formula, symmetry, method, result, lab value
rock-salt ScS, -, r²SCAN, resistivity ρ at 300 K 34.2 micro-ohm cm, resistivity 20 μΩ cm (300 K)
PtAg, P4/mmm, r²SCAN, orientation-averaged ρλ product 8.799 10⁻¹⁶ Ω m²; ρλ figure of merit for basal-plane transport 7.026 10⁻¹⁶ Ω m²; (ρλ)_c 17.77 10⁻¹⁶ Ω m²; ν_VRH 0.381; longitudinal sound velocity v_l (polycrystalline) 3.861 km s⁻¹; isotropic aggregate V_S 1.692 km s⁻¹, -
L12 LuAl₃, -, GGA-PBE, D(E) averaged from about 0.2 eV below to about 0.2 eV above E_F 0.316 states/eV per atom; avg. Fermi velocity v_F 7.881 10⁵ m/s, -
sphalerite-type CdTe, -, DFT-LDA, effective mass of electrons 0.05 mₑ, electron mass 0.093 m_e (cubic)